r²SCAN gives ordered In₀.₂Ga₀.₆Al₀.₂P₀.₂As₀.₈ in Cm, No. 8 a volume per atom of 23.3 Å^3/atom.
GGA-PBE gives CN₅Zr₆ in C2/m, No. 12 (under biaxial strain of +1% in the (010) plane) a volume per atom of 12.5 Å^3/atom.
LDA predicts that CsCl-type RuSi has a volume per atom of 12.1 Å^3/atom.
GGA-PBE gives SrCuO2 in Cmcm (-0.5% biaxial strain in the (001) plane) a volume per atom of 14.6 Å^3/atom.
LDA predicts that ordered Sn₀.₅Ge₀.₅ in F4̄3m, No. 216 (at 4.5 GPa) has a volume per atom of 26.3 Å^3/atom.
PET-OMat-S (machine-learned potential) predicts that Ga₂NP in P4̄m2, No. 115 has a volume per atom of 16.0 Å^3/atom.
PET-OMat-S+D3(BJ) (machine-learned potential) gives TiSn3S7Se in P3m1 (-2.4% uniaxial strain along [1-100]) a volume per atom of 21.9 Å^3/atom.
Measurements on NbO3Sr (Pnma) find a volume of 13.07 Å³/atom (diffraction). GGA-PBE predicts that cubic perovskite NbO₃Sr has a volume per atom of 13.4 Å^3/atom.
LDA gives Li₂NbO₆Sb in R3, No. 146 (R3 atomic arrangement with 54% mixed pairs) a volume per atom of 11.1 Å^3/atom.
GGA-PBE predicts that YNiO3 in Pnma has a volume per atom of 10.8 Å^3/atom.
Experiment gives unstrained Li4O5Te (P-1) a volume of 9.12 Å³/atom (diffraction). MACE-MPA-0 (machine-learned potential) predicts that Li₄O₅Te in P1̄, No. 2 (under biaxial strain of -3% in the (010) plane) has a volume per atom of 9.3 Å^3/atom.
PET-OMAD-S (machine-learned potential) gives Si₂Sn in Fm3̄m, No. 225 a volume per atom of 22.4 Å^3/atom.